crystal  space group  theory  average volume per atom [Å³/atom]  observed
MnAlSi  I4mm  PBEsol  11.9  -
La3NiAl3Ge2  P-62m  PBEsol  21.5  -
ordered Rb0.5Li0.5Cl  Cmcm  r2SCAN  26.8  -
Ba2Sr4Te5S  P-1  HSE06  37.9  -
ordered Hg0.25Zn0.75Se0.125S0.125Te0.75  Cm  r2SCAN  28.3  -
PdAuCu3  C2/c  PBEsol  13.2  -
La7YO12  Pm  PBEsol  15.1  -
Co2Ni  I4_1/amd  PET-OMat-S (machine-learned potential)  10.8  -
ZrTi3N4  I4/mmm  SevenNet-0 (machine-learned potential)  10.4  -
MgMnAu2  P4/mmm  r2SCAN  17.0  -
ordered LaRuIrAs1.5P0.5  C2  r²SCAN+SOC  19.1  -
EuFe5  P6/mmm  MACE-MPA-0 (machine-learned potential)  15.4  -
vanadium diselenide  P6_3/mmc  r²SCAN+D3(BJ)  20.3  -
Tl2CdGeSe4  I-42m  r2SCAN  27.9  -
ordered Cs0.5Rb0.5AgS0.5Se0.5  Pm  r2SCAN  37.1  -
Sc6As2PSb3  C2/m  PBEsol  21.7  -
ordered Zr0.5Ti0.5N  P-3m1  r2SCAN  10.8  -
Cs2GeBrCl4I  I4mm  PET-OMat-S (machine-learned potential)  36.2  -
La4Cd2Zn2SbP3O4  Fmm2  PBEsol  19.2  -
AgAl  Fd-3m  EAM (force field)  16.6  AgAl (R-3m): volume = 17.18 Å³/atom (diffraction)
ordered Si0.5Ge0.5C  Cm  PBEsol  11.1  -
Bi5SbTe8S  Cm  r²SCAN+D3(BJ)  33.8  -
MgCdTaPd9  I4/mmm  MACE-MPA-0 (machine-learned potential)  16.0  -
ordered Hg0.4Zn0.6Se0.1S0.1Te0.8  Cm  PBEsol  29.0  -